DFT results

Ga2Mn2Si (space group #164), -1% isotropic strain within the (0001) plane; r²SCAN; total magnetic moment per atom 0.9 μ_B/atom
VAu4 (space group C2/m); HSE; total magnetic moment per atom 0.0 μ_B/atom; vs experiment: VAu4 (I4/m): saturation moment per atom = 0.2 μB (0 K, approximate value, ordered alloy)
GaCuRbF6 (space group #149); rev-vdW-DF2; total magnetic moment per atom 0.1 μ_B/atom
Mn3MgSSe3 (space group #156); HSE; total magnetic moment per atom 1.9 μ_B/atom
Ir4Fe5 (space group #139), shear strain of +3.6% between the [110] and [001] directions; LDA (remark: not the ground state); total magnetic moment per atom 0.7 μ_B/atom
AlAg3Co4 (space group #8), in the ferromagnetic phase; GGA-PBEsol; total magnetic moment per atom 0.7 μ_B/atom
FeLa2BaO6 (space group #148); LDA; total magnetic moment per atom 0.2 μ_B/atom
BiGa2MnO8 (space group #65); optB86b-vdW+U; total magnetic moment per atom 0.2 μ_B/atom
TaVO4 (space group #13); HISS; total magnetic moment per atom 0.3 μ_B/atom
LuCoF5 (space group C2/c); SOGGA; total magnetic moment per atom 0.4 μ_B/atom
Ga5FeEr (space group #123); GGA-PBEsol; total magnetic moment per atom 0.4 μ_B/atom
Ni6CoZr (space group #123); HISS; total magnetic moment per atom 0.6 μ_B/atom
CuNd2O4 (space group #139); HSE (remark: doubtful); total magnetic moment per atom 0.7 μ_B/atom
NiGeO3 (space group #155), R32 ordering, 75% unlike pairs; GGA-PBEsol; total magnetic moment per atom 0.4 μ_B/atom
half-Heusler NiErSb (space group #216); PBEsol+U+SOC; total magnetic moment per atom 1.0 μ_B/atom
Co2CrGe (space group #123), -0.8% isotropic strain within the (110) plane; r²SCAN; total magnetic moment per atom 1.0 μ_B/atom
TiNaCs2Cl6 (space group #225); LDA; total magnetic moment per atom 0.1 μ_B/atom
Al5Ni2RuCo2 (space group #99); r²SCAN; total magnetic moment per atom 0.1 μ_B/atom
Cd2Co2AuRhTa2 (space group #115), +3% isotropic strain within the (110) plane; BEEF-vdW; total magnetic moment per atom 0.1 μ_B/atom
Co4Mn2GeSb (space group #123); r2SCAN-L; total magnetic moment per atom 1.4 μ_B/atom
Co3U2Si (space group #194), +3.6% isotropic strain within the (0001) plane; PBEsol+SOC; total magnetic moment per atom 0.2 μ_B/atom
SnMnF6 (space group #2); HSE; total magnetic moment per atom 0.0 μ_B/atom
full-Heusler Co2MnGe, -2% isotropic strain within the (111) plane; r²SCAN; total magnetic moment per atom 1.3 μ_B/atom; vs experiment: unstrained Co2MnGe (Heusler, Fm-3m): saturation moment per atom = 1.23 μB
ilmenite NiTiO3 (space group R-3); GAM (remark: not the ground state); total magnetic moment per atom 0.4 μ_B/atom; vs experiment: saturation moment per atom = 0.446 μB (in a saturating field, 1.5 K, pulsed-field magnetisation)
O3-CoO2; r2SCAN+D3(BJ); total magnetic moment per atom 0.3 μ_B/atom
Ni4CoY2Si3 (space group #115); r²SCAN (remark: doubtful); total magnetic moment per atom 0.2 μ_B/atom
Hf2MnCo3 (space group R-3m), -1% biaxial strain in the (0001) plane; GGA-PBEsol; total magnetic moment per atom 0.4 μ_B/atom
NiSr3O4 (space group #221), constrained to the Sr3PbO4 lattice; PBEsol+U; total magnetic moment per atom 0.2 μ_B/atom
PdRh6Co (space group #123); r²SCAN; total magnetic moment per atom 0.1 μ_B/atom
MoNa2F6 (space group #162), +0.75% isotropic strain within the (10-10) plane; LDA; total magnetic moment per atom 0.2 μ_B/atom
Al2Fe3 (space group #43), -1.6% isotropic strain within the (010) plane; GGA-PBEsol; total magnetic moment per atom 1.2 μ_B/atom
Pt2Ni3Co5 (space group #38), shear strain of +6.75% between the [010] and [001] directions; GGA-PBEsol; total magnetic moment per atom 1.1 μ_B/atom